Simulation summary

ordered ZnS0.5Te0.5 in R3m; PBEsol; volume: 23.4 Å³/atom
RbLi2InCl6 in R-3; r²SCAN+D3(BJ)-ATM; E_form: -1.91 eV atom⁻¹
La2MnFeO6 in R-3; PBEsol (remark: doubtful: the cell is unstable against strain in DFT); elastic modulus C11: 240.4 GPa; elastic modulus C12: 194.6 GPa; elastic modulus C13: 137.0 GPa; elastic modulus C33: 293.1 GPa; elastic modulus C44: 41.13 GPa
Ta6CN5 in P-6m2; PET-OMat-S (machine-learned potential); G_VRH: 206.8 GPa; VRH-averaged elastic modulus E: 513.3 GPa; elastic modulus C11: 609.9 GPa; elastic modulus C12: 183.3 GPa; elastic modulus C13: 163.1 GPa; elastic modulus C33: 744.6 GPa
BN in F-43m, uniaxially strained by +1% along [001]; PBEsol; calculated minimum vertical band gap: 8.695 eV; vs experiment: BN (hexagonal layered, P63/mmc): smallest direct gap = 6.36 eV (film, 300 K, photocurrent excitation spectroscopy)
Ca2Co3Pt in R-3m; MACE-MPA-0 (machine-learned potential); volume: 16.5 Å³/atom
YSeI in Pmmn; r²SCAN+rVV10 (remark: doubtful); hole effective mass (harmonic mean over directions): 0.840 mₑ
LaCo5Al2 in I4/mmm; HSE06 (remark: doubtful); volume: 15.7 Å³/atom